First-principles data

When CuAu-ordered Ga0.5Al0.5N (#115) is calculated with PBEsol, the lattice constant a is 3.142 Å, the lattice constant c is 4.424 Å, the density is 4.741 g/cm³, the mean distance to the nearest neighbour is 1.908 Å, the shortest distance from Ga to its first shell of neighbours is 1.948 Å and the longest distance from Ga to its first shell of neighbours is 1.948 Å. Experiment gives TaB2 (P6/mmm) a = 3.078 Å (hexagonal) and a density of 12.5 g/cm³. When AlB2-type TaB2 (P6/mmm) is calculated with PBEsol, the lattice constant a is 3.087 Å, the lattice constant c is 3.281 Å, the density is 12.42 g/cm³, the mean distance to the nearest neighbour is 1.996 Å, the shortest distance from Ta to its first shell of neighbours is 2.423 Å and the longest distance from Ta to its first shell of neighbours is 2.423 Å. When GaAs (F-43m) is measured, a = 5.65 Å (zincblende, 298 K) and the density is 5.34 g/cm³ (single crystal). We ran PBEsol on zinc-blende gallium monoarsenide (#216) and found that its lattice constant a is 5.690 Å, its density is 5.215 g/cm³, its mean distance to the nearest neighbour is 2.464 Å and its mean distance from Ga to its 4 nearest neighbours is 2.464 Å. We ran r²SCAN on ordered Ga0.5Al0.5Sb (#115) (under biaxial strain of +1.2% in the (001) plane) and found that its lattice constant a is 4.412 Å, its lattice constant c is 6.080 Å, its density is 4.773 g/cm³, its mean distance to the nearest neighbour is 2.678 Å, its shortest distance from Ga to its first shell of neighbours is 2.676 Å and its longest distance from Ga to its first shell of neighbours is 2.676 Å. Experimentally, unstrained AlTi2N (H phase, P63/mmc) has a density of 4.3 g/cm³ (from X-ray lattice parameters). Experimentally, unstrained AlTi2N (MAX phase, P63/mmc) has a = 2.98, c = 13.61 Å. We ran PBEsol on H-phase AlTi2N (under biaxial strain of +0.5% in the (0001) plane) and found that its lattice constant a is 2.979 Å, its lattice constant c is 13.48 Å, its density is 4.381 g/cm³, its mean distance to the nearest neighbour is 2.253 Å, its shortest distance from Ti to its first shell of neighbours is 2.066 Å and its longest distance from Ti to its first shell of neighbours is 2.066 Å. Measurements on TiN (Fm-3m) find a = 4.235 Å (NaCl type) and a density of 5.4 g/cm³ (face-centred cubic, 298 K). We ran PBEsol on rock-salt titanium(III) nitride (#225) and found that its lattice constant a is 4.204 Å, its density is 5.532 g/cm³, its mean distance to the nearest neighbour is 2.102 Å and its mean distance from Ti to its 6 nearest neighbours is 2.102 Å. Experiment gives MgF2 (tP6, P42/mnm) at ambient pressure a = 4.62 Å. Experiment gives MgF2 (tetragonal, P42/mnm) at ambient pressure a density of 3.177 g/cm³ (single crystal, 298 K). We ran PBEsol on rutile magnesium difluoride (#136) (P = 3 GPa) and found that its lattice constant a is 4.579 Å, its lattice constant c is 3.032 Å, its density is 3.255 g/cm³, its mean distance to the nearest neighbour is 1.961 Å, its shortest distance from Mg to its first shell of neighbours is 1.961 Å and its longest distance from Mg to its first shell of neighbours is 1.982 Å. Experimentally, FeSe2 (Pnnm) has a = 4.789, b = 5.777, c = 3.579 Å (148 K, diffraction, on the paper's own axes) and a density of 7.07 g/cm³ (ferroselite, calculated from unit cell, X-ray density). When marcasite-type iron diselenide (#58) is calculated with PBEsol, the lattice constant a is 4.725 Å, the lattice constant b is 5.694 Å, the lattice constant c is 3.549 Å, the density is 7.436 g/cm³, the mean distance to the nearest neighbour is 2.330 Å and the shortest distance from Fe to its first shell of neighbours is 2.330 Å. When TiB2 (P6/mmm) is measured, a = 3.028, c = 3.228 Å and the density is 4.5 g/cm³ (whisker). We ran PBEsol on AlB2-type titanium diboride and found that its lattice constant a is 3.017 Å, its lattice constant c is 3.185 Å, its density is 4.595 g/cm³ and its mean distance to the nearest neighbour is 1.948 Å. Experimentally, LiCl (Fm-3m) at ambient pressure has a = 5.1 Å. Experimentally, LiCl (cubic, Fm-3m) at ambient pressure has a density of 2.07 g/cm³ (298 K). When rock-salt lithium chloride (#225) (P = 4 GPa) is calculated with PBEsol, the lattice constant a is 4.924 Å, the density is 2.358 g/cm³, the mean distance to the nearest neighbour is 2.462 Å, the shortest distance from Li to its first shell of neighbours is 2.462 Å, the longest distance from Li to its first shell of neighbours is 2.462 Å and the change in volume is -8.542 %. As measured, Ti (P6/mmm) has a = 4.625, c = 2.813 Å (ω, hP2, metastable, decompressed). As measured, Ti (phase not stated) has a density of 4510 kg/m³ (100 K). When titanium (#191) is calculated with PBEsol, the lattice constant a is 4.515 Å, the lattice constant c is 2.800 Å, the density is 4.825 g/cm³ and the mean distance to the nearest neighbour is 2.671 Å. When AlGaO3 (#160) (under biaxial strain of +0.5% in the (0001) plane) is calculated with rev-vdW-DF2, the lattice constant a is 3.044 Å, the lattice constant c is 19.23 Å, the density is 4.672 g/cm³, the mean distance to the nearest neighbour is 1.865 Å, the shortest distance from Al to its first shell of neighbours is 1.905 Å and the longest distance from Al to its first shell of neighbours is 2.094 Å. Experimentally, BN (wurtzite (B4), P63mc) at ambient pressure has a = 2.55, c = 4.215 Å (X-ray powder diffraction). Experimentally, BN (wurtzite, P63mc) at ambient pressure has a density of 3.49 g/cm³ (calculated from X-ray data). We ran PBEsol on w-boron nitride (P = 3 GPa) and found that its lattice constant a is 2.536 Å, its lattice constant c is 4.195 Å, its density is 3.528 g/cm³, its mean distance to the nearest neighbour is 1.556 Å, its shortest distance from N to its first shell of neighbours is 1.556 Å and its longest distance from N to its first shell of neighbours is 1.571 Å. When CuAlO2 (R-3m) is measured, a = 2.864, c = 16.95 Å (rhombohedral) and the density is 5.06 g/cm³ (delafossite). When delafossite copper aluminum dioxide (#166) is calculated with PBEsol, the lattice constant a is 2.851 Å, the lattice constant c is 16.93 Å, the density is 5.124 g/cm³, the mean distance to the nearest neighbour is 1.869 Å, the shortest distance from Al to its first shell of neighbours is 1.908 Å and the longest distance from Al to its first shell of neighbours is 1.908 Å. Measurements on NbSiAs (P4/nmm) at ambient pressure find a = 3.491, c = 7.899 Å. When NbSiAs (#129) (P = 2 GPa) is calculated with PBEsol, the lattice constant a is 3.461 Å, the lattice constant c is 7.847 Å, the density is 6.923 g/cm³, the mean distance to the nearest neighbour is 2.585 Å, the shortest distance from Nb to its first shell of neighbours is 2.643 Å and the longest distance from Nb to its first shell of neighbours is 2.797 Å. Experiment gives Au (fc cubic, Fm-3m) a density of 19.3 g/cm³ (293 K). When Au (Im-3m) is calculated with PBEsol, the lattice constant a is 3.240 Å, the density is 19.23 g/cm³, the mean distance to the nearest neighbour is 2.806 Å and the mean distance from Au to its 8 nearest neighbours is 2.806 Å.